Calculated properties

naldrettite (Pd2Sb) by r²SCAN -> magnetic moment 0.00 μB per atom
huntite-type GdAl3(BO3)4 by r²SCAN -> largest atomic moment 6.88 μB, magnetisation 0.45 T, lead of parallel spins over the best other order 0.0 meV per magnetic atom
Al2Si2O5(OH)4 (P1) by an optimally tuned hybrid (PBE-based) -> computed excess of the least direct gap over the band gap, by the optimally tuned hybrid 0.09 eV, tuned share of exact exchange at short range 41.0 %, spread of the Wannier function that it's tuned on 0.75 Å²
LuAuAl intermetallic (Pnma) by r²SCAN -> density 11.20 g/cm³, energy above competing phases 6 meV/atom, cohesive energy 4.62 eV/atom, states at Fermi level 0.46 per eV per atom
VSeI (P21/m), double counting: following, kelvin: 600 by PBEsol+DMFT at 600 K, paramagnetic -> paramagnet's gap by DMFT 0.0 eV, mass enhancement by DMFT 4.4, electronic heat capacity coefficient γ by DMFT, per formula unit 49.2 mJ/(mol K²), paramagnet's largest lasting local moment along one axis by DMFT 2.0 μB, largest instantaneous local moment along one axis by DMFT 2.47 μB
lithium zinc aluminum arsenide (LiZnAlAs2) (Fdd2) by r2SCANh -> computed least direct gap 1.95 eV, density 4.27 g/cm³, energy above competing phases 43 meV/atom
lithium zinc tungsten oxide (Li2ZnWO5) (P4/nmm) by r²SCAN -> formation energy -2.19 eV per atom
barium palladium germanide (BaPdGe3) (I4mm) by r²SCAN -> density 7.03 g/cm³, energy above competing phases -39 meV/atom, cohesive energy 4.14 eV/atom, states at Fermi level 0.35 per eV per atom
K2FeSbSe4 (C2/m) by r2SCAN+rVV10 -> magnetic moment 0.00 μB per atom
europium ruthenium phosphide (EuRu2P2) (I4/mmm) by r²SCAN -> bulk modulus 90 GPa
strontium iron oxide (SrFe2O4) (Cm) by r²SCAN -> formation energy -2.15 eV per atom
scheelite CeVO4 by r²SCAN -> volume 13.1 Å³ per atom; vs lab value: CeVO4 (I41/amd): volume = 14.62 Å³/atom (diffraction)